Calculations on PdCoOTe in R3m with PBEsol yield a N(E) within ~0.2 eV of EF of 0.665 states/eV per atom, a mean carrier speed at the Fermi energy of 3.097 10⁵ m/s, a spin polarisation in the vicinity of the Fermi level of -25.38 % and a max. atomic spin moment ms of 1.950 μB.
With PBEsol, we obtain for rhombohedral ordered ZnSe0.5Te0.5 in R3m, #160 (+2% uniaxial deformation along [0001], cell otherwise fixed) a lowest q = 0 optical phonon frequency ν_opt (minus sign if imaginary) of 48.05 cm^-1.
With PBE, we obtain for rhombohedral Sc2In2AlN5 in R3m, #160 a hole eff. mass (directional harmonic avg.) of 0.572 m₀.
Calculations on Au4PF in P-43m with PBEsol yield a calculated direct gap Eg,dir of 0.402 eV.
With PBEsol, we obtain for monoclinic Ag2PbSnS4 in C2/m, #12 a N(E) within ~0.2 eV of EF of 0.216 states/eV per atom.
Calculations on trigonal TiMo3Fe8 in P3m1, #156 (-0.5% strain applied along the [0001] axis) with LDA yield a mean strain normal to the load axis of 0.149 %.
With PET-OMAD-S (machine-learned potential), we obtain for rhombohedral ordered Ta0.2Nb0.8N in R-3m, #166 a V/N of 10.5 Å³/atom.
Calculations on zinc-blende GaN with AM05 yield an incompressibility of 186 GPa. When GaN (wurtzite, P63mc) is measured, the bulk modulus is 207 GPa (single crystal, X-ray diffraction).
Calculations on MgZnO2 in R-3m (-0.75% uniaxial strain along [0001]) with PET-OMat-S+D3(BJ) (machine-learned potential) yield a ΔE vs. the undeformed cell of 0.468 meV/atom and a tension-positive uniaxial stress of -2.020 GPa.
With LDA, we obtain for CaZrO3 in P3m1 a static relative permittivity of 17.7. Measurements on CaZrO3 (Pnma) find a static permittivity of 27 (ceramic, at microwave frequency).
With SevenNet-l3i5 (machine-learned potential), we obtain for ZnIn2HfO6 in R-3 a V/N of 13.0 Å³/atom.
With MACE-MPA-0+D3(BJ) (machine-learned potential), we obtain for cubic SrSnO3 in Pm-3m a lowest q = 0 optical phonon frequency ν_opt (minus sign if imaginary) of 60.79 cm^-1.
Calculations on CsLuCl4 in P42/nmc with PBEsol yield a calculated electronic band gap of 4.90 eV.
Calculations on A-type Y2O3 with PBEsol yield a V/N of 13.2 Å³/atom. Experiment gives Y2O3 (Ia-3) a volume of 14.87 Å³/atom (diffraction).
Calculations on trigonal ZnHgSeTe in P3m1, #156 with MACE-MPA-0 (machine-learned potential) yield an incompressibility of 41 GPa.
With LDA, we obtain for a 2D sheet of H4MgCdO4 (strained +2% along both in-plane axes) an ionization potential of 4.48 eV.